DFT results

We ran PBEsol on a neutral Ge monovacancy in ordered Ge$_{0.125}$Si$_{0.875}$ [R3, no. 146] (calculated in a cell of 32 atoms) and found that its average outward displacement of the defect's nearest neighbors is -0.464 angstrom and its maximum host-atom displacement is 1.186 angstrom. We ran HSE06+D3(BJ)-ATM on a neutral Se monovacancy in stannite CuZn$_{2}$InSe$_{4}$ (calculated in a cell of 32 atoms) and found that its theoretical widest gap in the density of states around E$_{F}$ is 1.722 eV and its theoretical energy separation between the highest filled and lowest empty states is 1.722 eV. We ran PBE+D3(BJ) on a 2D slab of Bi2Te3-type In$_{2}$Te$_{3}$ (2-layer stack) and found that its DOS near E$_{F}$ (about ±0.2 eV) is 0.357 states/eV per atom. When a 2D slab of Cl2 I1 Y3 is calculated with HSE06, the theoretical bandgap energy is 0.00 eV. We ran LDA on a neutral Pd monovacancy in Li1 Pd2 Sn1 [Fm-3m, no. 225] (calculated in a cell of 32 atoms) and found that its DOS near E$_{F}$ (about ±0.4 eV) is 0.383 states/eV per atom. We ran r2SCAN on the (100) facet of H1 In1 O2 [Pmn2$_{1}$, no. 31] (10.0 Å thin film) and found that its film thickness measured between the outermost atomic centers is 8.621 angstrom and its minimum nearest-neighbour distance is 1.016 angstrom. We ran PBEsol on a neutral N vacancy (next to 2 Si) in ZrSi5N8 [I-4] (28-atom cell) and found that its theoretical widest gap in the density of states around E$_{F}$ is 1.069 eV and its theoretical energy separation between the highest filled and lowest empty states is 0.058 eV. When the (010) facet of Cu2 Ni1 [Immm, no. 71] (8.8 Å thin film) is calculated with PBE (remark: doubtful: it includes the strain energy of another functional's geometry), the specific surface energy is 1.72 J m-2. We ran r2SCAN on Ge substituting for As (site 1 of 4) in ordered InP$_{0.2}$As$_{0.8}$ [R3m, no. 160] (Ge doping level: 6.25%) and found that its cell parameter a is 4.283 angstrom, its lattice constant c is 52.76 angstrom, its average distance from the dopant site to its 4 nearest neighbors is 2.616 angstrom and its relative variation of the volume per atom is 0.058 %. When a neutral Te-on-Bi antisite in SnBiSbTe4 [R3m] (28-atom cell) is calculated with rev-vdW-DF2, the theoretical energy separation between the highest filled and lowest empty states is 0.000 eV. When P substituting for Si (site 4 of 9) in ordered Ge$_{0.4375}$Si$_{0.5625}$ [P3m1, no. 156] (on 1 of 27 sublattice sites) is calculated with PBEsol (remark: doubtful), the total spin moment m$_{s}$ of the cell is 0.496 μB and the highest spin magnetic moment among all atomic sites is 0.023 μB. When Cl substituting for Se in a sheet of Ga2SeS (1 in 8) is calculated with PBE (remark: doubtful: the k-mesh, or the interpolation on it, may be too coarse), the cell parameter a is 3.741 angstrom, the unit cell dimension b is 6.529 angstrom, the average distance from the dopant site to its 3 nearest neighbors is 2.570 angstrom and the areal strain based on area per atom is 1.352 %. We ran HSE06@PBE on the (010) facet of ordered In$_{0.75}$Al$_{0.25}$P [Cm, no. 8] (10.3 Å thin film) and found that its theoretical E$_{g}$^dir is 1.966 eV. In the lab, In0.75Al0.25P (alloy, P63mc) shows a band gap of 2.05 eV (nanostructure, 300 K, cathodoluminescence). When the (110) facet of zinc blende TlBi (9.7 Å thin film) is calculated with r2SCAN, the workfunction is 4.26 eV. When the (100) surface of TiWO5 [Pmn21] (5.7 Å film) is calculated with PBE, the ionization potential is 7.08 eV. When Si substituting for Al (site 3 of 3) in ordered Ga$_{0.5}$Al$_{0.5}$N [P3m1, no. 156] (Si doping level: 16.7%) is calculated with HSE06, the theoretical energy separation between the highest filled and lowest empty states is 0.000 eV.